| Crystal | Symmetry | System | Method | Remark | Calculated E_gap [eV] | experimental value |
|---|---|---|---|---|---|---|
| SrSiB2O6 | P1, no. 1 | - | DFT (r2SCAN) | - | 6.20 | - |
| KBiFe2O5 | P4/mmm, no. 123 | - | hybrid DFT (HSE06) | - | 2.90 | KBiFe2O5 (phase not stated): band gap 1.6 eV |
| RbBi2F7 | C2 | - | hybrid DFT (HSE06) | - | 6.70 | - |
| Y3Bi4O8Cl5 | P4mm, no. 99 | - | hybrid DFT (HSE06) | - | 1.60 | - |
| K2BiNbO6 | Ima2, no. 46 | - | evGW0 | - | 1.03 | - |
| YOs4B4 | P42/n, no. 86 | spin-unpolarized | DFT (PBE) | - | 0.00 | - |
| K2S2O7 | Imm2 | - | hybrid DFT (HSE06) | - | 6.94 | - |
| BaHgTe2 | Pmc21, no. 26 | - | hybrid DFT (HSE06) | - | 1.33 | - |
| CuZn2AlPo4 | I-42m, no. 121 | - | hybrid DFT (HSE06) | - | 0.58 | - |
| beta-cuprous mercuric iodide | - | - | HSEsol | - | 1.88 | Cu2HgI4 (I-42m): band gap 1.96 eV (film, optical measurement) |
| NaIrF6 | R-3, no. 148 | - | DFT (r2SCAN) | - | 0.34 | - |
| ZnMn4Fe2O7 | C2/m, no. 12 | - | r²SCAN+U | - | 1.60 | - |
| HgAu2S2 | P212121 | - | hybrid DFT (HSE06) | - | 1.62 | - |
| AgGe2SbTe4 | R-3m | - | DFT (r2SCAN) | - | 0.18 | - |
| Sr7Ti2O11 | I4/mmm, no. 139 | - | DFT (r2SCAN) | - | 2.50 | - |
| Cu4TiS4 | I-42m, no. 121 | spin-unpolarized | DFT (r2SCAN) | - | 1.59 | - |
| LiSr2Ag | Fm-3m | - | DFT (r2SCAN) | - | 0.00 | - |
| CsHgBr3 | P3121, no. 152 | - | hybrid DFT (HSE06) | - | 2.08 | CsHgBr3 (trigonal noncentrosymmetric, P32): band gap 3.0 eV (powder, UV-vis diffuse reflectance) |
| Rb3(BF4)(BH4)2 | Imm2, no. 44 | - | hybrid DFT (HSE06) | - | 7.50 | - |
| Na2RuIrO6 | R-3, no. 148 | - | r²SCAN+rVV10 | - | 0.29 | - |
| CeFe2P2 | I4/mmm, no. 139 | - | DFT (r2SCAN) | - | 0.00 | - |
| beryllium silicon nitride | P-4m2, no. 115 | - | DFT (r2SCAN) | - | 4.04 | - |
| Tl2HgSnSe4 | C222, no. 21 | - | hybrid DFT (HSE06) | - | 1.20 | Tl2HgSnSe4 (I-42m): band gap 1.26 eV |
| Ni4B3N3 | P3m1, no. 156 | - | DFT (r2SCAN) | - | 0.00 | - |
| C12N8S2 | C2/m, no. 12 | - | r²SCAN+D4 | - | 1.61 | - |
| HfZr2I6 | P21/m, no. 11 | - | hybrid DFT (HSE06) | - | 0.75 | - |
| Cs2ScInF6 | Fm-3m, no. 225 | - | DD-r²SCANH with spin-orbit coupling | - | 6.71 | - |
| GdNi3Sn2 | P6/mmm, no. 191 | - | DFT (r2SCAN) | - | 0.00 | - |
| Ta3MoSiP3 | Pmm2, no. 25 | - | r²SCAN+rVV10 | - | 0.00 | - |
| TbPd3In2 | P-3m1, no. 164 | - | DFT (PBE) | 4f levels left out | 0.00 | - |
| Zn3SeO6 | R3, no. 146 | - | DD-r²SCANH with spin-orbit coupling | - | 3.59 | - |
| Mn2Cr(PO4)2 | P21/c, no. 14 | - | r²SCAN+U | - | 2.50 | - |